Computed values

Formula & Space group & Case & experiment & Functional & Remark & Result \\
\hline
Sn$_{2}$GeSiO$_{8}$ & Cmm2 & - & - & PBE0@PBE & - & computed widest band gap in the vicinity of the Fermi level 4.059 eV; computed E$_{gap}$ (HOMO-LUMO) 4.059 eV \\
boron nitride & P-6m2 & sheet, 2 layers thick & BN (hexagonal (layered), P63/mmc): smallest direct gap = 6.42 eV (film, 300 K, photocurrent excitation spectroscopy) & LDA & - & computed minimum direct energy gap 4.419 eV \\
C14 ScMn2 & P63/mmc & - & - & RPBE & - & near-Fermi-level density of states (DOS, window half-width ≈ 0.4 eV) 1.125 states/eV per atom \\
HgK$_{2}$O$_{2}$ & I4/mmm & (110) facet, slab thickness = 8.3 Å & - & TPSS & doubtful: it includes the strain energy of another functional's geometry & surface formation energy 0.12 J m⁻² \\
Al$_{4}$Ga$_{4}$P$_{5}$As$_{3}$ & Cm & - & - & r2SCAN & - & a-axis lattice constant 25.69 angstrom; lattice parameter b 3.920 angstrom; c-axis length 6.789 angstrom \\
HgCdSeTe & P3m1 & (11-20) facet, slab thickness = 8.9 Å & - & PBEsol & - & conduction band minimum below the vacuum level 4.44 eV \\
NiZn & - & (110) film, about 8 Å thick, with Hg for the outermost Zn & - & MS2 & - & workfunction 4.62 eV \\
Si$_{3}$C & Imm2 & H$_\text{i}$ (q = 0), 40-atom simulation cell & - & PBEsol & - & near-Fermi-level density of states (DOS, window half-width ≈ 0.4 eV) 0.111 states/eV per atom \\
In$_{2}$Al$_{4}$As$_{5}$P & Cm & - & - & PBE & - & isotropic aggregate V$_{P}$ 5.158 km s⁻¹; isotropic aggregate V$_{S}$ 2.931 km s⁻¹; elastic Debye temperature θ$_{D}$ 332.6 K \\
Mo$_{3}$WS$_{3}$Se$_{5}$ & P3m1 & As$_\text{S}$ (site 3 of 3), site fraction 1/9 & - & PBE+D3(BJ) & - & substitutional energy 1.70 eV \\
Al$_{2}$Ru & I4/mmm & Au$_\text{Ru}$, site fraction 1/9 & - & PBE & - & substitutional energy 1.83 eV \\
ordered ZnS$_{0.25}$Se$_{0.25}$Te$_{0.5}$ & Amm2 & neutral missing Te atom, 32-atom simulation cell, with respect to the elemental phases & - & PET-OMat-S (machine-learned potential) & - & ΔE$_{f}$ 2.88 eV \\
TiZrS$_{2}$Se$_{2}$ & P-3m1 & S$_\text{Se}$ (q = 0), 24-atom host supercell, chemical potentials taken from the elemental phases & - & LDA & doubtful: it includes the strain energy of another functional's geometry & ΔE$_{f}$ -0.54 eV \\
NbZrPbSrO$_{6}$ & P2/m & - & - & PBEsol & - & avg. distance from Sr to its 8 NNs 2.733 angstrom; avg. distance from Pb to its 8 NNs 2.743 angstrom \\
CuPt-ordered Ga$_{2}$PAs & - & V$_\text{P}$ (q = 0), 28-atom host supercell, chemical potentials taken from the elemental phases & - & PBE & doubtful: it includes the strain energy of another functional's geometry & ΔE$_{f}$ 3.15 eV \\
Pb2BiSb3O6S6 & P1 & - & - & LAK & doubtful & effective mass of electrons 0.84 m0 \\
YHg & Pm-3m & (110) surface, 7.8 Å film & - & optB88-vdW & - & computed energy band gap 0.00 eV \\
cubic CaTiO3 & Pm-3m & - & CaTiO3 (perovskite, Pnma): shear modulus = 104 GPa, Poisson's ratio = 0.25 & PET-OMat-S (machine-learned potential) & - & Hill-averaged shear modulus G$_{H}$ 101.2 GPa; Young's modulus (Voigt–Reuss–Hill average) 254.0 GPa; elastic constant C$_{11}$ 325.8 GPa; elastic constant C$_{12}$ 96.90 GPa; elastic constant C$_{44}$ 93.16 GPa; isotropic Poisson ratio (VRH) 0.256 \\
Mo$_{3}$TiCN$_{3}$ & P3m1 & B$_\text{N}$ (site 2 of 6), x_B = 16.7% & - & PBEsol & - & near-Fermi-level density of states (DOS, window half-width ≈ 0.4 eV) 0.477 states/eV per atom \\
MoWTe$_{4}$ & C2/m & - & - & rev-vdW-DF2 & doubtful & direction-averaged hole mass m$_{h}$ (harmonic mean) 1.493 m0 \\
TiHfS$_{2}$Se$_{2}$ & - & P$_\text{S}$ in a sheet, site fraction 1/12 & - & r2SCAN & - & a-axis lattice constant 3.596 angstrom; lattice parameter b 6.231 angstrom; height difference Δz between the highest and lowest atoms 3.150 angstrom; average distance from the dopant site to its 3 nearest neighbors 2.490 angstrom; per-atom area change ΔA/A$_{0}$ -0.644 % \\
silicon carbide & Imm2 & Cu$_\text{i}$ (q = 0), 30-atom simulation cell & - & PBE & - & largest host-atom relaxation distance 1.171 angstrom \\
SnGe2C & R3m & Ga substituting for Ge (next to 3 Ge and 1 Sn), 1 in 14 & - & r2SCAN & - & near-Fermi-level density of states (DOS, window half-width ≈ 0.4 eV) 0.097 states/eV per atom \\
Ta$_{2}$Ag$_{2}$S$_{3}$Te$_{3}$ & Amm2 & - & - & PBE & - & formation energy from the elements -0.38 eV/atom \\
Zn$_{3}$CdS$_{3}$Se & Cm & - & - & PBEsol & - & computed energy band gap 1.30 eV \\
AlScMgO$_{4}$ & R3m & (11-20) facet, slab thickness = 4.9 Å & - & r2SCAN & - & conduction band minimum below the vacuum level 1.67 eV \\
GeSi$_{3}$ & Pmm2 & P$_\text{Si}$ (site 2 of 3), +1% (100) biaxial strain ({110} of the parent cubic lattice), 1 out of 24 replaced & - & LDA & - & computed E$_{gap}$ (HOMO-LUMO) 0.000 eV \\
Al$_{2}$SbAs & P-4m2 & - & - & PBE & - & mixing enthalpy with respect to F-43m AlSb and F-43m AlAs 32.68 meV/atom \\
Zr$_{4}$HfSe$_{10}$ & R-3m & (10-11) facet, slab thickness = 8.5 Å & - & PBEsol & - & conduction band minimum below the vacuum level 5.46 eV \\
Hg4CdSeTe4 & R3m & (11-20) surface, 4.6 Å film & - & r²SCAN+rVV10 & - & ionization energy 5.29 eV \\
IrZr$_{2}$ & I4/mcm & (101) facet, slab thickness = 10.6 Å & - & PBEsol & - & workfunction 3.81 eV \\
cubic Laves phase PbAu$_{2}$ & - & In$_\text{Au}$, site fraction 1/16 & - & PBE & doubtful & average distance from the dopant site to its 6 nearest neighbors 2.851 angstrom \\